Calculations on AuVSe3 (P2/m) with r²SCAN+rVV10 yield a volume of 24 Å³ per atom.

With r2SCAN meta-GGA, we obtain for TaGaC (Cmce) a volume of 14 Å³ per atom.

With r²SCAN+rVV10, we obtain for PbSn3Se4 (Pm-3m) a volume of 27 Å³ per atom.

Calculations on Er2Mn3Al (R-3m) with r2SCAN meta-GGA yield a volume of 20 Å³ per atom.

With r2SCAN meta-GGA, we obtain for SrMoC (P-3m1) a volume of 19 Å³ per atom.

With r2SCAN meta-GGA, we obtain for Sc2MoN4 (P63mc) a volume of 13 Å³ per atom.

With r²SCAN+U+rVV10, we obtain for BiPdO3 (C2/c) a volume of 13 Å³ per atom.

With r2SCAN meta-GGA, we obtain for Cr5Co3P4 (Pm) a volume of 12 Å³ per atom.

With r2SCAN meta-GGA, we obtain for CoMo6Se8 Chevrel phase a volume of 20 Å³ per atom.

Calculations on Ir2WO7 (Pc) with r²SCAN+rVV10 yield a volume of 11 Å³ per atom.

Calculations on La2CuMnAsO2Te (P4/nmm) with r2SCAN meta-GGA yield a volume of 20 Å³ per atom.

With r2SCAN meta-GGA, we obtain for Al4TaNb3O16 (P2) a volume of 10 Å³ per atom.

With r2SCAN meta-GGA, we obtain for Sr4Y2(Se2)(P2Se6)Se4 (P21) a volume of 30 Å³ per atom.

With r2SCAN meta-GGA, we obtain for LaCr3 (P4/nmm) a volume of 21 Å³ per atom.

With r²SCAN+U, we obtain for SrAcFeReO6 (P4/mmm) a volume of 13 Å³ per atom.

With r²SCAN+rVV10, we obtain for BeAl2Sn2N4 (R-3m) a volume of 14 Å³ per atom.

Calculations on YScF6 (P21/m) with r2SCAN meta-GGA yield a volume of 12 Å³ per atom.

With r2SCAN meta-GGA, we obtain for Mn2Ti3N5 (P4/mmm) a volume of 9 Å³ per atom.

With r2SCAN meta-GGA, we obtain for MgBe6C2N2 (R3m) a volume of 8 Å³ per atom.

With r2SCAN meta-GGA, we obtain for SrCrTiO6 (P-1) a volume of 13 Å³ per atom.

With r²SCAN+rVV10, we obtain for RbCaSb (P4/nmm) a volume of 40 Å³ per atom.

Calculations on FeGa3N4 (P3m1) with r2SCAN meta-GGA yield a volume of 11 Å³ per atom.

With r2SCAN meta-GGA, we obtain for LaCuSi (P-6m2) a volume of 21 Å³ per atom. In the lab, LaCuSi (P63/mmc) shows a volume of 21.41 Å³/atom (diffraction).

Calculations on orthorhombic Cu3SnS4 with r²SCAN+rVV10 yield a volume of 19 Å³ per atom.

With r2SCAN meta-GGA, we obtain for Cr2Be (I4/mcm) a volume of 12 Å³ per atom.

Calculations on CaMoO3 (Cmcm) with r²SCAN+U yield a volume of 13 Å³ per atom. In experiments on CaMoO3 (Pnma), the volume is 11.84 Å³/atom (diffraction).

Calculations on Nb4Fe7Sn (P-3m1) with GGA-PBEsol yield a volume of 13 Å³ per atom.

Calculations on MnGeS3 (P21) with r²SCAN+rVV10 yield a volume of 22 Å³ per atom.

With r2SCAN meta-GGA, we obtain for BaCr2Te4 (Pnma) a volume of 29 Å³ per atom.

With r2SCAN meta-GGA, we obtain for Sr3Nb2CS4 (P2/c) a volume of 23 Å³ per atom.

Calculations on Fe2Pd3CuAl6 (P-3m1) with GGA-PBEsol yield a volume of 13 Å³ per atom.

Calculations on CrTiO4 (I41/a) with r²SCAN+U yield a volume of 10 Å³ per atom.